Benchmark for CaCO3 (C2/c)

Volume. Calculations give 11.08 Å³/atom with r²SCAN. Experiment gives 12.03 Å³/atom (diffraction).